DFT-PBEsol predicts that Al$_{2}$Ti (space group Pmmn, no. 59) has a volume per atom of 16.3 Å3/atom. When Al2Ti (Cmmm) is measured, the volume is 16.09 Å³/atom (diffraction). DFT-PBEsol gives V$_{2}$Ag$_{3}$LiK$_{2}$O$_{8}$ (space group P-4, no. 81) a harmonic average of the effective mass of holes over crystal directions of 1.586 m_0. DFT-r2SCAN gives Sr2Mn3Sb2O2 (space group I4/mmm) (spins ferromagnetic) a magnetic moment of 1.52 μB per atom. DFT-HSE06 predicts that Sn$_{2}$In$_{3}$Ag$_{3}$Cu$_{4}$ (space group R3m, no. 160) (remark: doubtful: it includes the strain energy of another functional's geometry) has a ΔE$_{f}$ of 0.07 eV per atom. SevenNet-l3i5 (machine-learned potential) gives Cr2Fe3Ni4 (space group C2/m) an isotropic shear modulus μ (Hill approximation) of 50.89 GPa, a modulus of elasticity (Hill average) of 136.7 GPa, a ν$_{H}$ of 0.343, a longitudinal wave velocity of the polycrystalline aggregate of 5.026 km/s, a polycrystalline transverse sound velocity of 2.455 km/s and a Debye temperature from elastic constants of 368.5 K. DFT-r2SCAN gives La4SSe5 (space group Immm) a computed electronic band gap of 1.01 eV. vdW-DF-cx gives C11b NbSi$_{2}$ (space group I4/mmm, no. 139) a volume per atom of 14.7 Å3/atom. When NbSi2 (P6222) is measured, the volume is 14.60 Å³/atom (diffraction). r²SCAN+D3(BJ) predicts that CO$_{2}$ (space group Pnma, no. 62) (pressure: 2 GPa) has a lowest q = 0 optical phonon frequency ν$_{opt}$ (minus sign if imaginary) of 58.21 cm^-1. revPBE0 predicts that As$_{3}$N$_{5}$ (space group C2/c, no. 15) (cell parameters taken from P$_{3}$N$_{5}$) has a computed smallest direct gap of 5.095 eV. DFT-HSE06 gives ScAuS2 (space group R-3m) (remark: doubtful: it includes the strain energy of another functional's geometry) a ΔE$_{f}$ of -1.09 eV per atom. DFT-r2SCAN gives As2SnTeSe4 (space group P1) a harmonic average of the effective mass of holes over crystal directions of 0.700 m_0. DFT-PBEsol gives Hg$_{2}$RaP$_{2}$ (space group P-3m1, no. 164) a ΔE$_{f}$ of -0.37 eV per atom. PET-MAD-S 1.6 (machine-learned potential) gives γ''-Ni$_{3}$Nb (space group I4/mmm, no. 139) (biaxially strained by +1.5% in the (001) plane) a volume per atom of 12.2 Å3/atom. Experimentally, unstrained Ni3Nb (I4/mmm) has a volume of 12.14 Å³/atom (diffraction). DFT-r2SCAN predicts that Li7TaO6 (space group R3) (+1.5% shear strain between [11-20] and [1-100]) has a computed smallest direct gap of 5.196 eV. PBE0 predicts that In6PSb5 (space group Pmm2) (remark: doubtful) has a computed smallest direct gap of 0.695 eV. DFT-HSE06 predicts that Ge$_{3}$SeTe$_{2}$ (space group P-3m1, no. 164) has a computed smallest direct gap of 0.533 eV. DFT-r2SCAN gives VRbBr$_{3}$ (space group P6$_{3}$/mmc, no. 194) a cell parameter a of 7.454 Å, a c of 6.451 Å, a crystal density of 4.024 g cm⁻³, an average nearest-neighbor distance of 2.861 Å, a minimum first-shell coordination distance d$_{min}$ of V of 2.644 Å and a distance from V to its farthest first-shell neighbor of 2.644 Å. Experimentally, VRbBr3 (P63/mmc) has a = 7.408, c = 6.28 Å (diffraction). MACE-MPA-0 (machine-learned potential) predicts that LiNbO3-type TiZnO$_{3}$ ([0001], [1-100] shear strain component = +0.75%) has an energy difference ΔE with respect to the unstrained lattice of 0.101 meV atom⁻¹ and a shear component of the stress tensor of 0.406 GPa. PBE0 predicts that In$_{4}$NaI$_{5}$ (space group R-3m, no. 166) (biaxially strained by +2.4% in the (0001) plane) has a computed electronic band gap of 2.73 eV. DFT-r2SCAN gives Ir$_{4}$MnTa$_{3}$ (space group Cmmm, no. 65) a near-Fermi-level density of states (DOS, window half-width ≈ 0.2 eV) of 0.512 states/eV per atom, a spin polarization around the Fermi energy of -6.81 % and a maximum spin magnetic moment on a single atom of 2.875 μ_B. DFT-PBEsol predicts that CoHf$_{5}$ (space group Cmmm, no. 65) has a ΔE$_{f}$ of -0.08 eV per atom. PBEsol+DMFT gives CuSrO$_{6}$I (space group P-31c, no. 163) a largest paramagnetic-state d-shell local moment at long times of 1.604 μ_B and a largest instantaneous d-shell moment m$_{inst}$ of 1.690 μ_B. DFT-r2SCAN gives ScSi2 (space group Cmcm) a volume per atom of 16.9 Å3/atom. In the lab, ScSi2 (P6/mmm) shows a volume of 15.02 Å³/atom (diffraction). rVV10 predicts that CrTa$_{2}$Te$_{6}$ (space group C2/m, no. 12) has a ΔE$_{f}$ of -0.19 eV per atom. DFT-HSE06 gives Sr3Mn2FeO9 (space group P3m1) a magnetic moment of 0.27 μB per atom. PET-OMat-S+D3(BJ) (machine-learned potential) predicts that AlInTe3 (space group R3m) has a lowest q = 0 optical phonon frequency ν$_{opt}$ (minus sign if imaginary) of 22.62 cm^-1. DFT-PBEsol predicts that Al$_{2}$Co$_{7}$ (space group P-3m1, no. 164) (NSP calculation) has a cell parameter a of 3.923 Å, a c of 7.179 Å, a crystal density of 8.098 g cm⁻³ and an average nearest-neighbor distance of 2.343 Å. SCAN+rVV10 predicts that Ni$_{2}$Ru$_{3}$ (space group R-3m, no. 166) (cell parameters taken from Co$_{3}$Ni$_{2}$) has a near-Fermi-level density of states (DOS, window half-width ≈ 0.2 eV) of 1.024 states/eV per atom, a spin polarization around the Fermi energy of -23.24 % and a maximum spin magnetic moment on a single atom of 0.470 μ_B. SOGGA predicts that ZnCoMn$_{2}$ (space group F-43m, no. 216) (remark: not the ground state) has a volume per atom of 11.8 Å3/atom. DFT-r2SCAN predicts that BiMgKI$_{6}$ (space group P312, no. 149) has a ΔE$_{f}$ of -1.17 eV per atom. DFT (LDA) gives a free-standing 2D crystal of Ge$_{2}$Bi$_{2}$Se$_{5}$ (in-plane ε$_{xx}$ = ε$_{yy}$ = +0.5%) an electron effective mass m* of 0.11 m_0. DFT-PBEsol predicts that Pb$_{8}$Si$_{7}$C (space group R3m, no. 160) has a ΔE$_{f}$ of 0.61 eV per atom.